Calculated properties

PET-OMat-S (machine-learned potential) predicts that silver aluminum oxide (R3m) (at 1.5 GPa) has an atomic volume of 11.0 Å3/atom. Measurements on AgAlO2 (P63/mmc) at ambient pressure find a volume of 11.09 Å³/atom (diffraction). DFT-PBEsol gives rock-salt ZrN (Fm-3m) a N(E) within ~0.2 eV of E_F of 0.327 states/eV per atom and an average Fermi velocity of 10.35 10⁵ m/s. DFT-PBE gives CuPt-ordered Ga2PAs (R3m) (with the lattice vectors of Al2PAs) a calculated band gap of 0.72 eV. As measured, unstrained Ga2PAs (alloy, F-43m) has a band gap of 2.0 eV (300 K). DFT-PBE gives In1 Ni2 O6 Sb1 (R3) ((0001) biaxial strain, ε_∥ = +3%, ε_⊥ = 0) a magnetization M of 0.00 μ_B/atom. DFT-PBEsol predicts that C1 Ge2 Sn3 (I-4m2) (+4.5% axial strain in the [110] direction) has an a-axis lattice constant of 4.113 Å, a length of lattice vector c of 17.16 Å, a mass density of 5.883 g/cm^3, an average nearest-neighbor distance of 2.466 Å, a minimum first-shell distance around Ge of 2.597 Å and a longest Ge bond length in the first coordination shell of 2.605 Å. DFT-PBEsol gives a sheet of Mo2SSe3 (+2% uniaxial strain in its plane, at right angles to a shortest lattice vector) an a-axis lattice constant of 3.221 Å, a lattice parameter b of 5.710 Å, an average nearest-neighbor distance of 2.456 Å, a thickness between the outermost atoms of 3.360 Å, a minimum first-shell distance around Se of 2.510 Å and a longest Se bond length in the first coordination shell of 2.538 Å. DFT-PBE predicts that H1 N1 Ni2 (P-4m2) (at 8 GPa) has an atomic volume of 8.1 Å3/atom. DFT-PBE gives AgSbO2 (Pmc21) an atomic volume of 15.5 Å3/atom. DFT-r2SCAN predicts that ZrVO4 (Pmc21) (spins ferromagnetic) has a ΔE_f of -3.01 eV/atom. DFT (LDA) gives Al3 Ga1 In4 N8 (Cm) an orientationally averaged effective hole mass (harmonic average) of 0.381 m₀. DFT-PBEsol gives a sheet of InGaSe3 a calculated smallest valence-to-conduction band gap at the same k-point of 0.452 eV. SevenNet-l3i5 (machine-learned potential) gives YInGa2O6 (R3) a bulk modulus B of 165 GPa. GW (G₀W₀@PBE) predicts that Cd1 F8 Sr3 (Pm-3m) has a calculated band gap of 7.82 eV. BLYP predicts that Cd1 O6 Sn5 (P4mm) (with the lattice vectors of MgSn5O6) (remark: doubtful: so small a gap may close between the k-points) has a calculated band gap of 0.07 eV. DFT-PBEsol predicts that AlCo (Pm-3m) (on the lattice of SiCo) (remark: doubtful) has an average Fermi velocity of 3.156 10⁵ m/s. rVV10 gives P1 Pb1 S1 Y1 (P4/mmm) (-1.2% (001) biaxial strain) a calculated band gap of 0.00 eV.